Simulation summary

Within MACE-MPA-0 (machine-learned potential), GaAl3As2PSb in Pm is found to have a formation energy of -0.4 eV/atom.
Within HSE06+D3(BJ), InGa3Te2Se2 in #160 is found to have a calculated band gap of 0.8 eV.
Within DFT-PBEsol, SrScZn2Ga2 in #164 is found to have a volume of 20 Å³/atom.
Within WC, delafossite YCuO2 in #166 (-2% biaxial strain in the (11-20) plane) is found to have an energy relative to the unstrained cell of 10.25 meV/atom and a mean in-plane stress, positive in tension of -5.492 GPa.
Within GLLB-SC, beta-PtO2 (-4.5% uniaxial strain along [001]) is found to have a calculated band gap of 1.4 eV. As measured, PtO2 (P-3m1) has a band gap of 1.8 eV (nanostructure, quoted from Jin et al.).
Within DFT-PBEsol, Sc4InAl in P-6m2 is found to have an elastic constant C33 of 140.6 GPa, an elastic constant C44 of 47.11 GPa, a Poisson's ratio (Hill average) of 0.247, a longitudinal speed of sound in a polycrystal of 5.675 km/s, a transverse speed of sound in a polycrystal of 3.288 km/s and an elastic Debye temperature of 390.7 K.
Y2GeC in #166 (on the lattice of Y2SnC) was studied in LDA (VWN), where its density of states within about 0.2 eV of the Fermi level equals 0.316 states/eV per atom and its mean Fermi velocity equals 5.591 10⁵ m/s.
Within HSE06@PBE, CdAs2 in #98 (at 4.5 GPa) is found to have a calculated smallest direct gap of 1.425 eV.
Within SG4, Cu2InBSe4 in I-4 is found to have a formation energy of -0.2 eV/atom.
BaRh2Zn in #166 was studied in DFT-r2SCAN, where its resistivity from phonons at 300 K (in the basal plane) equals 37.05 μΩ cm, its resistivity from phonons at 300 K (along c) equals 132.3 μΩ cm, its electron-phonon coupling constant λ equals 0.278 and its electrons' mean free path at 300 K equals 11.97 nm.
AuBSe2 in #122 was studied in SOGGA11, where its hole mass (harmonic mean over directions) equals 0.468 m_e.
Within vdW-DF3-opt1, Sc3Pt2Al in #71 is found to have a formation energy of -1.0 eV/atom.
ordered AlP0.25As0.75 in #38 was studied in DFT (LDA), where its formation energy equals -0.5 eV/atom.
Within DFT-PBEsol, YZrCu2 in Fm-3m is found to have a longitudinal speed of sound in a polycrystal of 4.457 km/s, a transverse speed of sound in a polycrystal of 2.050 km/s and an elastic Debye temperature of 260.8 K.
ScInAl2N4 in P2/m (+2% biaxial strain in the (001) plane, other dimensions held) was studied in DFT-PBEsol, where its energy relative to the unstrained cell equals 13.10 meV/atom and its mean in-plane stress, positive in tension equals 10.32 GPa.
As4Te3 in #166 (at 1.5 GPa) was studied in HSE06+D3(BJ), where its volume equals 23 Å³/atom.
Within PBEsol+D3(BJ), Ga4AsP2Sb in I-4 is found to have a volume of 22 Å³/atom.
Within PET-MAD-S 1.6 (machine-learned potential), α-Ti in #194 (+2.4% biaxial strain in the (10-10) plane) is found to have a lowest optical phonon at the zone centre (negative if imaginary) of 112.0 cm⁻¹.
Within r²SCAN+D3(BJ)-ATM, MgB2C2 in #58 is found to have a volume of 9 Å³/atom.
LiBiOSe in #129 (-0.75% biaxial strain in the (001) plane) was studied in DFT-PBEsol, where its volume equals 17 Å³/atom.
NaInS2 in #5 was studied in DFT-PBEsol, where its electron effective mass equals 0.20 m_e.
BaGeAs in #187 was studied in PBEsol+D3(BJ), where its calculated band gap equals 0.0 eV.
In4Ga2As3PSb2 in #1 was studied in PET-OMAD-S (machine-learned potential), where its bulk modulus equals 53 GPa.
Within DFT-PBEsol, MoTaC2 in #194 (on the lattice of MoVC2) is found to have a density of states within about 0.2 eV of the Fermi level of 0.432 states/eV per atom.